Calculated properties

## Ba3Cr2O8 [No. 166]
LDA results
atomic volume: 15 Å3/atom
measured: volume = 15.74 Å³/atom (diffraction)

## wulfenite (PbMoO4)
LAK results
cell parameter a: 5.511 Å
lattice parameter c: 12.254 Å
measured: a = 5.435, c = 12.11 Å (wulfenite)

## L10 FePt
r2SCAN results
magnetic moment: 1.8 μ_B/atom
measured: net moment = 1.7 μB/atom

## WTe2 [Pmn21]
revTPSS results
magnetic moment: 0.0 μ_B/atom

## B1 TiC
optB88-vdW results
bulk modulus B0: 254 GPa
measured: bulk modulus = 242 GPa (cubic, polycrystal, 293 K)

## PdSn2 [I41/acd]
optB88-vdW results
ΔEf: -0.4 eV per atom
measured: formation enthalpy = -150 kJ/mol (at 300 K, by direct drop calorimetry)

## hexagonal perovskite Ba5Ta4O15
r2SCAN results
cell parameter a: 5.800 Å
lattice parameter c: 11.849 Å
measured: a = 5.79, c = 11.802 Å (powder XRD)

## TmPO4 [I41/amd]
r²SCANh results
remark: the highest of several in any direction
ωLO(Γ): 1214 cm⁻¹